First-principles data

triclinic O6SiZr2 (space group P-1) by r²SCAN → density 5.01 g/cm^3, decomposition energy (negative if stable) 40 meV per atom, cohesive energy 7.17 eV atom⁻¹
fluorite-type In2Pt by r²SCAN → volume per atom 21.9 Å^3/atom; vs measured: volume = 21.48 Å³/atom (diffraction)
cubic AsCo3ReS7Zn2 (space group P-43m), (100) slab, NM calculation by r²SCAN (remark: may be polar) → surface energy 0.93 J/m²
trigonal FeIn2MnO6 (space group P31m) by r²SCAN+U → heat of formation -1.89 eV atom⁻¹
monoclinic AlGa3O3 (space group C2/m) by r²SCAN → volume per atom 12.6 Å^3/atom
orthorhombic GeIr2O7 (space group C2221) by r²SCAN+rVV10 → magnetic moment 0.00 μ_B/atom
orthorhombic CoNaO4Ta (space group Pbcn) by r²SCAN+U → heat of formation -2.42 eV atom⁻¹
monoclinic CuO4Ru (space group P2/c) by r²SCAN+rVV10 → heat of formation -0.92 eV atom⁻¹